Q: What does r²SCAN give for Mg4CdTe5 (space group P3m1)?
A: The formation energy from the elements is -1.0 eV/atom.

As measured, Ti2Eu2O7 (Fd-3m) has a formation enthalpy of -3647 kJ/mol (powder, 298.15 K, oxide melt solution calorimetry).
Q: What does r²SCAN give for cubic Ti2Eu2O7 (space group #227)?
A: The formation energy from the elements is -3.3 eV/atom.

Task: estimate the r²SCAN result for BaPd2Sb2 (space group I4/mmm).
Answer: formation energy from the elements -0.9 eV/atom

Q: What does r²SCAN give for hexagonal Nb4BaO11 (space group #182)?
A: The formation energy from the elements is -3.0 eV/atom.